Calculated properties

compound  space group  case  method  remark  result  experiment
Cu2LaSi2  I4/mmm, tetragonal  -  DFT-PBE  -  density 6.205 g/cm³; mean distance to the nearest neighbour 2.586 Å; lattice constant a 4.163 Å; lattice constant c 9.950 Å; mean distance from the Cu site to its 4 nearest neighbours 2.439 Å  a = 4.152, c = 9.932 Å (ThCr2Si2 type, powder, 300 K, X-ray diffraction)
CdTeMoO6  P-421m  +2% biaxial strain in the (001) plane, other dimensions held  HSE06@PBE  -  calculated smallest direct gap 4.828 eV  unstrained CdTeMoO6 (tetragonal, P-421m): band gap 3.59 eV
MgZnAl4O8  Cm  +0.75% biaxial strain in the (001) plane  DFT-r2SCAN  -  energy relative to the unstrained cell 0.889 meV/atom; mean in-plane stress, positive in tension 2.204 GPa  -
ZrSi7C5Ge3  Pm, monoclinic  -  DFT-PBEsol  -  mean distance from the Zr site to its first shell of neighbours 2.512 Å  -
SnZnAu2Se4  I-42m, tetragonal  -  PET-OMat-S (machine-learned potential)  -  energy of formation -0.25 eV/atom  -
Ag5CuSn2  Pmm2  -4.5% uniaxial strain along [100], other dimensions held  MACE-MPA-0 (machine-learned potential)  -  energy relative to the unstrained cell 14.09 meV/atom; uniaxial stress, positive in tension -5.992 GPa  -
YNaO2  R-3m, rhombohedral  -  MACE-MPA-0+D3(BJ) (machine-learned potential)  -  volume 13.8 Å³/atom  YNaO2 (C2/c): volume 13.62 Å³/atom (diffraction)
AlLaO3  I4/mcm, tetragonal  +2% equibiaxial strain in (001)  DFT-PBE  -  energy relative to the unstrained cell 8.239 meV/atom; mean in-plane stress, positive in tension 5.947 GPa  -
SnSi3Ge4  Cm, monoclinic  Cm ordering, 33% unlike pairs  DFT-PBE  -  calculated band gap 0.00 eV  -
MgZnO2  P3m1  P3m1 order with 33% unlike pairs  SevenNet-0 (machine-learned potential)  -  energy of formation -2.07 eV/atom  -
PtS2  -  sheet, +1.2% biaxial strain in its plane  rSCAN  -  lowest optical phonon at the zone centre (negative if imaginary) 294.7 cm⁻¹  -
CuAu-ordered GaAlN2  P-4m2  -  DFT (LDA)  -  volume 10.7 Å³/atom  -
Ga4Na9  Cmcm, orthorhombic  cell parameters taken from Na9Sn4  DFT (LDA)  -  density of states within about 0.4 eV of the Fermi level 0.459 states/eV per atom  -
Au5CuSn2  Pmm2  -  DFT-PBEsol  -  density of states within about 0.2 eV of the Fermi level 0.296 states/eV per atom  -
MoSSe  -  two-dimensional (2D) nanosheet, -1% equibiaxial in-plane strain  GFN1-xTB (tight binding)  without LO-TO splitting  top optical phonon 382 cm-1  -
CuCo6  R-3m, rhombohedral  +2% equibiaxial strain in (0001)  MEAM (force field)  -  energy relative to the unstrained cell 9.153 meV/atom; mean in-plane stress, positive in tension 6.277 GPa  -